When orthorhombic K<sub>3</sub>HgZn<sub>2</sub>Sb<sub>3</sub> [Cmcm, #63] is calculated with HSE06, the calculated least direct gap is 0.86 eV. We ran HSE06 on rhombohedral RbPt<sub>2</sub>S<sub>3</sub> [R-3m, #166] and found that its calculated least direct gap is 2.15 eV. When BaSrGeO4 [Pnma] is calculated with r²SCAN, the calculated least direct gap is 4.84 eV. We ran HSE06 on ferroelectric LiTaO<sub>3</sub> and found that its calculated least direct gap is 5.45 eV, its density is 7.45 g/cm³ and its energy above competing phases is -38 meV/atom. In experiments on LiTaO3 (R3c), the smallest direct gap is 4.9 eV (298 K) and the density is 7450 kg/m³ (single crystal, trigonal 3m). We ran r²SCAN on monoclinic KCu<sub>3</sub>S<sub>2</sub> [C2/m, #12] and found that its calculated least direct gap is 0.84 eV. Measurements on it find a band gap of 1.46 eV (powder, UV-vis absorption). When triclinic LiGeBr<sub>3</sub> [P1, #1] is calculated with HSE06, the calculated least direct gap is 3.18 eV. When KTl2GaF6 [Fm-3m] is calculated with HSE06, the calculated least direct gap is 5.89 eV. We ran r2SCAN+rVV10 on triclinic ordered GaPSe<sub>0.75</sub>S<sub>3.25</sub> [P1, #1] and found that its calculated least direct gap is 2.31 eV. When trigonal In<sub>3</sub>Se<sub>2</sub>Cl<sub>5</sub> [P3, #143] is calculated with HSE06+D3, the calculated least direct gap is 3.28 eV, the density is 4.37 g/cm³ and the energy above competing phases is 26 meV/atom. When monoclinic Ba<sub>2</sub>NdAlO<sub>5</sub> [P2<sub>1</sub>, #4] is calculated with HSE06 (remark: 4f levels left out), the calculated least direct gap is 5.33 eV. When hexagonal SnCl<sub>3</sub>F [P6<sub>3</sub>/m, #176] is calculated with HSE06, the calculated least direct gap is 4.31 eV. We ran HSE06 on cubic Ba<sub>2</sub>LuPaO<sub>6</sub> [Fm-3m, #225] and found that its calculated least direct gap is 5.40 eV. When tetragonal Na<sub>2</sub>ZnSe<sub>2</sub> [I-42d, #122] is calculated with r²SCAN, the calculated least direct gap is 2.32 eV. When Na2ZnSe2 (Ibam) is measured, the band gap is 2.9 eV (powder, diffuse reflectance). When trigonal Mo<sub>2</sub>BTeSe<sub>4</sub> [P3m1, #156] is calculated with HSE06, the calculated least direct gap is 1.60 eV. When hexagonal RbNaTe [P6<sub>3</sub>/mmc, #194] is calculated with HSE06+D3, the calculated least direct gap is 2.67 eV, the density is 4.03 g/cm³ and the energy above competing phases is 48 meV/atom. We ran HSE06 on monoclinic AgAuS [C2/m, #12] and found that its calculated least direct gap is 1.68 eV and its calculated band gap with spin-orbit coupling is 1.61 eV. When monoclinic BaSc<sub>2</sub>Si<sub>3</sub>O<sub>10</sub> [P2<sub>1</sub>/m, #11] is calculated with HSE06, the calculated least direct gap is 6.88 eV. When HgGaAsS [R3m] is calculated with HSE06, the calculated least direct gap is 0.82 eV. We ran HSE06 on tetragonal Ba<sub>3</sub>GaS<sub>4</sub>Cl [I4/mcm, #140] and found that its calculated least direct gap is 3.99 eV. When tetragonal Sr(PF<sub>6</sub>)F [P4/nmm, #129] is calculated with r²SCAN, the calculated least direct gap is 8.35 eV. When YNb3S6 [Cm] is calculated with HSE06, the calculated least direct gap is 1.49 eV. We ran r²SCAN on monoclinic Na<sub>2</sub>HfO<sub>3</sub> [C2/m, #12] and found that its calculated least direct gap is 5.45 eV. When fergusonite LuNbO<sub>4</sub> [C2/c, #15] is calculated with HSE06, the calculated least direct gap is 5.32 eV. We ran HSE06 on BaSnSbH [R3m] and found that its calculated least direct gap is 0.90 eV and its density is 5.60 g/cm³.